Calculated properties

Crystal  Symmetry  Case  Method  Remark  Result  experiment
tetragonal Rh3IrAl4  P4/mmm  -  DFT (PBEsol)  -  min. optical phonon freq. at Γ (imag. as negative) 85.18 cm-1  -
rhombohedral FeMn3Ni3  R3m  -  MN15-L  -  DOS within ~0.2 eV of EF 1.437 states/eV per atom  -
Ba2P2O5  P4/mmm  on the lattice of Ba2V2O5  hybrid DFT (HSE06)  -  DOS within ~0.2 eV of EF 0.052 states/eV per atom  -
orthorhombic MgLaAlO4  Aem2  -  DFT (r2SCAN)  -  enthalpy of formation -3.2 eV/atom  -
CaYB2S6  R-3  -  OFR2  -  enthalpy of formation -1.1 eV/atom  -
tetragonal Mg2Hf2Sc  I4/mmm  -  optPBE-vdW  -  enthalpy of formation 0.0 eV/atom  -
tetragonal Co3Pt2Pd5  P4/mmm  -  EAM (force field)  without LO-TO splitting  ω_max(Γ) 252 cm-1  -
trigonal Y2Pt4MgGa  P-3m1  -  PET-OMat-S (machine-learned potential)  without LO-TO splitting  ω_max(Γ) 297 cm-1  -
NaSrHfNbO6  F-43m  -  SevenNet-0+D3(BJ) (machine-learned potential)  -  average volume per atom 13 Å3/atom  -
tetragonal ordered Cd0.8Zn0.2Se  I-4  -1.2% (001) biaxial strain  Stillinger-Weber (force field)  -  average volume per atom 26 Å3/atom  -
orthorhombic chlorogermane  Cmc21  under 2 GPa pressure  r2SCAN+D3(BJ)  -  min. optical phonon freq. at Γ (imag. as negative) 57.67 cm-1  -
Mg4Zn2S3Te3  P3m1  on the lattice of Cd4Zn2S3Te3  DFT (LDA)  -  calculated band gap 1.2 eV  -
cubic RbVBr6  F-43m  uniaxial strain ε = +1.5% along [001]  DFT (r2SCAN)  -  elastic strain energy 0.110 meV per atom; uniaxial tensile stress (negative in compression) 0.076 GPa  -
CuS2O7  P-1  -  AM05  doubtful: a missing or small moment may come from starting with too little spin, or none  maximum spin magnetic moment on a single atom 0.000 μB  -
tetragonal Sc3Cu4  I4/mmm  +0.8% (001) biaxial strain  hybrid DFT (HSE06)  -  net magnetization 0.1 Bohr magnetons per atom  -
monoclinic ordered CaAl1.5Ga2.5  P2  -  r2SCAN+SOC  -  DOS within ~0.2 eV of EF 0.166 states/eV per atom; ΔE relative to the C222 configuration 57.45 meV per atom  -
monoclinic Sr2Bi2O2Se3  C2/m  +1.5% (001) biaxial strain  MACE-MPA-0 (machine-learned potential)  -  average volume per atom 26 Å3/atom  unstrained Sr2Bi2O2Se3 (P21/c): volume 24.33 Å³/atom (295 K, diffraction)
trigonal zinc titanium nitride  P3m1  -  DFT (PBEsol)  -  Debye temperature ΘD from the average sound velocity 493.8 K  -
ε-molybdenum trioxide  -  -1.5% (001) biaxial strain  DFT (r2SCAN)  -  median of the optical transition energies 5.882 eV  -
cubic CsSbN2  Fd-3m  under 1 GPa pressure  hybrid DFT (HSE06)  -  calculated Eg^dir 1.540 eV  -
TiAg2Al  P4/mmm  -  EAM (force field)  doubtful: it relaxed to a cell whose proportions differ from the given one's by over 8%; without LO-TO splitting  ω_max(Γ) 243 cm-1  -
GdCo2Ge2  I4/mmm  on the lattice of NpCo2Ge2  rev-vdW-DF2+U+SOC  -  DOS within ~0.2 eV of EF 0.642 states/eV per atom; maximum spin magnetic moment on a single atom 6.865 μB; largest magnitude of the atomic orbital moment μL 0.001 μB  -
tetragonal NiCuAsO  P4/nmm  -  DFT (r2SCAN)  doubtful  enthalpy of formation -0.4 eV/atom  -
rhombohedral Ca4Co3Ir3Pb2  R-3m  -  TASK  -  DOS within ~0.4 eV of EF 0.678 states/eV per atom; spin polarization ratio near the Fermi energy -30.78 %; maximum spin magnetic moment on a single atom 1.903 μB  -